First-principles data

## B20 PtAl (space group P2₁3)
revPBE results
formation enthalpy: -1.03 eV per atom
experimental value: formation enthalpy -47.95 kcal/mol (298 K)

## LaVI₅O₁₆ (space group P2₁/c)
B3LYP results
lattice parameter a: 7.728 angstrom
unit-cell edge length b: 18.422 angstrom
unit-cell edge length c: 12.898 angstrom
∠(a, c): 124.22 degrees

## LiOH (lithium hydroxide) (space group P4/nmm)
DFT-PBEsol results
theoretical bandgap energy: 4.06 eV

## rhombohedral bismuth
AM05 results
volume per atom: 34.7 Å³/atom
experimental value: volume 35.38 Å³/atom (diffraction)

## Ba₂GdInSe₅ (space group Cmc2₁), after r2SCAN+rVV10 structural relaxation
r2SCAN0 results
theoretical bandgap energy: 2.94 eV
experimental value: band gap 2.24 eV (diffuse reflectance)

## CaIrO₃ (calcium iridate) (space group Cmcm)
revTPSS results
μ_spin(Ir): 0.37 μB

## K3B6O10Br (space group R3m)
HSEsol results
lattice parameter a: 10.044 angstrom
unit-cell edge length c: 8.840 angstrom
experimental value: a = 10.115, c = 8.859 Å (single crystal)

## B2 PdAl (space group Pm-3m)
RPBE results
volume per atom: 14.9 Å³/atom

## Ag₂Nb(S₂)(P₂S₆) (space group Pnma)
AM05 results
lattice parameter a: 12.293 angstrom
unit-cell edge length b: 26.273 angstrom
unit-cell edge length c: 6.817 angstrom
experimental value: a = 12.219, b = 26.372, c = 6.752 Å (diffraction, on the paper's own axes)

## Ce15B8N25 (space group R-3c)
DFT-HSE06 results
theoretical direct band gap: 0.58 eV

## MgZn2-type HfMn₂
optB86b-vdW results
magnetic moment: 0.35 μB per atom

## beta-strontium cyanamide (space group R-3m)
r2SCAN0 results
theoretical bandgap energy: 5.23 eV

## K2NiF4-type Ba₂ZrS₄
LAK results
lattice parameter a: 5.022 angstrom
unit-cell edge length c: 15.969 angstrom
experimental value: a = 4.854, c = 15.911 Å (single crystal, 100 K, single-crystal X-ray diffraction)

## ilmenite iron(II) titanate
BLYP results
μ_spin(Fe): 3.38 μB
experimental value: ordered moment 4 μB (for Fe, approximate, neutron diffraction)

## NaCl-type sodium iodide
PBE0 results
theoretical bandgap energy: 5.33 eV
experimental value: band gap 6.0 eV

## perovskite yttrium orthoferrite
DFT-PBEsol results
remark: in its own antiferromagnetic order
magnetic moment: 0.00 μB per atom